cubic antiperovskite Ca3GeO (Pm-3m): calculated and measured properties

Lattice constant a. Measurements give 4.728 Å (diffraction). Calculations give 4.705 Å with r2SCAN, 4.717 Å with HSE06, 4.676 Å with PBEsol and 4.736 Å with PBE.

Volume. Experiment gives 21.14 Å³/atom (diffraction). Calculations give 19.57 Å³/atom with LDA, 21.25 Å³/atom with PBE, 20.55 Å³/atom with AM05, 20.45 Å³/atom with PBEsol, 20.53 Å³/atom with r2SCAN+D3(BJ)-ATM, 21.86 Å³/atom with MACE-MPA-0 (machine-learned potential), 20.36 Å³/atom with PET-OMAD-S (machine-learned potential), 21.06 Å³/atom with MACE-MPA-0+D3(BJ) (machine-learned potential), 21.29 Å³/atom with SevenNet-0 (machine-learned potential), 20.99 Å³/atom with HSE06, 20.74 Å³/atom with rev-vdW-DF2, 21.03 Å³/atom with MS2, 20.82 Å³/atom with r2SCAN and 20.82 Å³/atom with SCAN.